{"formula": "YKS2", "sg": "R-3m", "xc": "PET-OMat-S (machine-learned potential)", "volume [Å³/atom]": 26, "lab value": "volume = 25.54 Å³/atom (293 K, diffraction)"}
{"formula": "FeTaS4", "sg": "P-6m2", "xc": "LDA", "net moment [μB/atom]": 0.2}
{"formula": "BiMg", "sg": "P-6m2", "case": "ε_biax = +2% in the (0001) plane", "xc": "r2SCAN", "remark": "doubtful: it relaxed to a cell whose proportions differ from the given one's by over 8%", "volume [Å³/atom]": 28}
{"formula": "Sn3C2Ge", "sg": "Cmc2_1", "xc": "PET-MAD-S 1.6 (machine-learned potential)", "elastic Debye temperature [K]": 351.2}
{"formula": "TiO2-II", "sg": "Pbcn", "case": "+2% biaxial strain in the (100) plane", "xc": "rigid-ion Morse (force field)", "energy relative to the unstrained cell [meV/atom]": 10.31, "mean in-plane stress, positive in tension [GPa]": 7.729}
{"formula": "4H-Ge", "case": "ε_biax = +2% in the (0001) plane", "xc": "GFN1-xTB (tight binding)", "lowest optical phonon at the zone centre (negative if imaginary) [cm⁻¹]": 41.96}
{"formula": "alpha-GeTe", "xc": "RPBE", "volume [Å³/atom]": 29, "lab value": "GeTe (Fm-3m): volume = 27.16 Å³/atom (diffraction)"}
{"formula": "ZrMgO3", "sg": "R3c", "xc": "HSE06@PBE", "calculated smallest direct gap [eV]": 6.811}
{"formula": "Mn2Ir3Ni3", "sg": "P4mm", "xc": "PET-OMat-S (machine-learned potential)", "lowest optical phonon at the zone centre (negative if imaginary) [cm⁻¹]": 110.9}
{"formula": "Mo3ReS4Se4", "sg": "P3m1", "case": "at 1 GPa", "xc": "PBE+D3(BJ)", "change in volume [%]": -1.796}
{"formula": "LaCa2CP", "sg": "P4mm", "xc": "r2SCAN", "volume [Å³/atom]": 26}
{"formula": "V2Se8I", "sg": "I422", "xc": "PBE", "volume [Å³/atom]": 27}